According to r²SCAN, Ru<sub>2</sub>Ti<sub>3</sub> intermetallic [I4/mmm, no. 139] has a mean atomic volume of 14.8 Å3/atom. According to LDA, fcc copper has a mean atomic volume of 10.8 Å3/atom. When Cu (Fm-3m) is measured, the volume is 11.50 Å³/atom (diffraction). At the GGA-PBEsol level, fluorite-type AuIn<sub>2</sub> (at 4 GPa) shows a mean atomic volume of 22.1 Å3/atom. When AuIn2 (Fm-3m) at ambient pressure is measured, the volume is 22.91 Å³/atom (diffraction). According to GGA-PBEsol, body-centered cubic potassium (remark: doubtful) has a mean atomic volume of 70.7 Å3/atom. In the lab, it shows a volume of 71.77 Å³/atom (66 K, diffraction). According to PET-OMat-S+D3(BJ) (machine-learned potential), WSeTe [R3m, no. 160] has a mean atomic volume of 22.2 Å3/atom. According to PBE+D3(BJ), ordered AlP<sub>0.5</sub>Sb<sub>0.5</sub> [P-4m2, no. 115] has a mean atomic volume of 24.3 Å3/atom. At the GGA-PBEsol level, ordered Mg<sub>0.5</sub>Zn<sub>0.5</sub>O [P4/mmm, no. 123] (-1.2% biaxial strain in the (001) plane) shows a mean atomic volume of 9.4 Å3/atom. At the GGA-PBEsol level, lanthanum copper sulfide (LaCuS<sub>2</sub>) [R-3m, no. 166] shows a mean atomic volume of 28.7 Å3/atom. In the lab, LaCuS2 (P21/c) shows a volume of 20.86 Å³/atom (diffraction). At the MACE-MPA-0 (machine-learned potential) level, cubic K3Bi [Fm-3m] (at 1 GPa) shows a mean atomic volume of 37.4 Å3/atom. As measured, K3Bi (P63/mmc) at ambient pressure has a volume of 45.17 Å³/atom (diffraction). At the r²SCAN level, antifluorite rubidium sulfide (+0.75% uniaxial strain along [001]) shows a mean atomic volume of 39.3 Å3/atom. Experiment gives unstrained Rb2S (Fm-3m) a volume of 37.31 Å³/atom (diffraction). At the GGA-PBEsol level, NaZnGe [P4/nmm] shows a mean atomic volume of 19.9 Å3/atom. At the PET-OMat-S+D3(BJ) (machine-learned potential) level, antifluorite potassium telluride (+1% uniaxial strain along [001]) shows a mean atomic volume of 44.3 Å3/atom. Measurements on unstrained K2Te (Fm-3m) find a volume of 46.50 Å³/atom (diffraction). At the GGA-PBEsol level, ordered Sr<sub>0.75</sub>Ca<sub>0.25</sub>S [Pm-3m, no. 221] shows a mean atomic volume of 25.7 Å3/atom. At the PET-MAD-S 1.6+D3(BJ) (machine-learned potential) level, wurtzite zinc oxide [P6<sub>3</sub>mc, no. 186] shows a mean atomic volume of 11.7 Å3/atom. Experimentally, ZnO (P63mc) has a volume of 11.90 Å³/atom (298 K, diffraction). According to GGA-PBEsol, YB<sub>6</sub> (yttrium hexaboride) [Pm-3m, no. 221] (at 5 GPa) has a mean atomic volume of 9.4 Å3/atom. According to GGA-PBEsol, gallium indium phosphide (Ga<sub>2</sub>InP<sub>3</sub>) [I-4m2, no. 119] has a mean atomic volume of 21.8 Å3/atom. At the LDA level, zinc blende aluminum arsenide (at 2 GPa) shows a mean atomic volume of 22.1 Å3/atom. Experimentally, AlAs (F-43m) at ambient pressure has a volume of 22.67 Å³/atom (diffraction). According to GGA-PBE, 3C-silver has a mean atomic volume of 17.8 Å3/atom. In experiments on Ag (Fm-3m), the volume is 16.87 Å³/atom (diffraction). At the WC level, fcc palladium (+0.75% biaxial strain in the (001) plane) shows a mean atomic volume of 14.8 Å3/atom. As measured, unstrained Pd (Fm-3m) has a volume of 14.75 Å³/atom (diffraction). According to r²SCAN, α-tin has a mean atomic volume of 35.4 Å3/atom. When it is measured, the volume is 34.19 Å³/atom (diffraction). According to GGA-PBEsol, Au [Fm-3m] (at 6 GPa) has a mean atomic volume of 16.5 Å3/atom. In the lab, Au (Fm-3m) at ambient pressure shows a volume of 16.88 Å³/atom (293 K, diffraction). At the LDA level, Li4ClF3 [Pm-3m] shows a mean atomic volume of 9.9 Å3/atom. According to optB86b-vdW, Mo<sub>2</sub>RhAl<sub>5</sub> intermetallic [P4/mmm, no. 123] has a mean atomic volume of 14.9 Å3/atom. According to PBEsol+D3(BJ), BAl2P3 [P3m1] has a mean atomic volume of 17.1 Å3/atom.